Task: estimate the DFT-LDA result for BiAs7Se12 in Pm, No. 6 (remark: doubtful: it includes the strain energy of another functional's geometry).
Answer: E_f -0.06 eV atom⁻¹

Task: estimate the BEEF-vdW result for Sr2Ca2Bi2S in I4/mmm, No. 139 (remark: doubtful: it includes the strain energy of another functional's geometry).
Answer: E_f -1.28 eV atom⁻¹

Task: estimate the HSE06 hybrid DFT result for SrCO3 (strontium carbonate) in P21/m, No. 11.
Answer: E_f -2.38 eV atom⁻¹
In experiments on SrCO3 (strontianite, Pnma), the formation enthalpy is -1218 kJ/mol (298 K).

Task: estimate the BEEF-vdW result for Cd4S3Se in C2/m (remark: doubtful: it includes the strain energy of another functional's geometry).
Answer: E_f -0.53 eV atom⁻¹

Task: estimate the PET-OMat-S (machine-learned potential) result for ordered V6Mo0.5W0.5Mn in I4/mmm, No. 139.
Answer: E_f -0.09 eV atom⁻¹

Q: What does PET-OMat-S (machine-learned potential) give for Hf2ZrNi3Ga3 in Amm2?
A: The E_f is -0.64 eV atom⁻¹.

Q: What does r2SCAN meta-GGA give for Sc6Sn2N in Fm-3m, No. 225?
A: The E_f is -0.92 eV atom⁻¹.

Q: What does r2SCAN meta-GGA give for LaZn2GaGe in Imm2?
A: The E_f is -0.53 eV atom⁻¹.

Q: What does r2SCAN meta-GGA give for Ba4Rh2AgAuN2 in I4/mmm, No. 139?
A: The E_f is -0.62 eV atom⁻¹.

Q: What does r2SCAN meta-GGA give for In2O3 (indium oxide) in C2/m, No. 12?
A: The E_f is -1.79 eV atom⁻¹.
As measured, In2O3 (Ia-3) has a formation enthalpy of -925.8 kJ/mol (298 K, Kubaschewski thermochemical tables).

Task: estimate the SevenNet-0 (machine-learned potential) result for Hf2CrSi2 in P4/mbm, No. 127.
Answer: E_f -0.68 eV atom⁻¹

Q: What does DFT-LDA give for In3Ga3STe5 in Cm, No. 8 (remark: doubtful: it includes the strain energy of another functional's geometry)?
A: The E_f is -0.36 eV atom⁻¹.